Calculated properties

HSE06+D3(BJ) run on Sb2S2Te in C2/m, monoclinic (remark: doubtful: it includes the strain energy of another functional's geometry) finished: formation energy = -0.15 eV per atom
HSE06 hybrid DFT run on Lu2ZrN3 in P-3m1, trigonal finished: calculated band gap = 0.00 eV
HISS run on Cd2SnSiN4 in I-4, tetragonal, with the lattice vectors of Zn2SnSiN4 finished: calculated band gap = 3.05 eV
PET-MAD-S 1.6 (machine-learned potential) run on La2PdSi3 in Pmm2, orthorhombic finished: bulk modulus = 75 GPa
MACE-MPA-0 (machine-learned potential) run on ordered Hf0.25Zr0.75Zn in Im-3m, cubic finished: shear modulus (Hill average) = 48.59 GPa, Young's modulus (Hill average) = 126.4 GPa, Poisson's ratio (Hill average) = 0.301, longitudinal speed of sound in a polycrystal = 4.602 km/s, transverse speed of sound in a polycrystal = 2.457 km/s, elastic Debye temperature = 309.5 K
HSE06 hybrid DFT run on InGaPSb in Pmm2, orthorhombic, ε_[100] = +1.5%, uniaxial (remark: without LO-TO splitting) finished: highest zone-center phonon = 319 cm⁻¹
HSE03 run on Ga4PAsSb2 in Amm2 finished: calculated band gap = 0.53 eV
EAM (force field) run on TiAl2 in Cmmm, orthorhombic, -3% biaxial strain parallel to (100) finished: volume = 16.1 Å³ per atom; vs experimental value: unstrained TiAl2 (Cmmm): volume 16.09 Å³/atom (diffraction)
HSE06+BSE run on NaMgBN2 in I-4m2, -2.25% uniaxial strain along [001], other dimensions held finished: binding energy of the lowest direct exciton = 1.187 eV, energy of the lowest bright exciton = 3.435 eV, refractive index at 589 nm with excitons = 1.890
r2SCAN meta-GGA run on InPS4 in I-4, tetragonal finished: volume = 24.9 Å³ per atom; vs experimental value: volume 23.87 Å³/atom (diffraction)
HSE06+BSE run on AlN in Fm-3m, +2.4% biaxial strain in the (001) plane finished: refractive index at 589 nm with excitons = 2.392; vs experimental value: unstrained AlN (P63mc): refractive index 2.15 (infrared)
r2SCAN meta-GGA run on Na2BeGeSe3S in P1, triclinic, -1.5% biaxial strain parallel to (001) finished: lowest optical phonon at the zone centre (negative if imaginary) = 68.13 cm⁻¹, mean electronic relative permittivity = 5.089, long-wavelength refractive index (mean over directions) = 2.256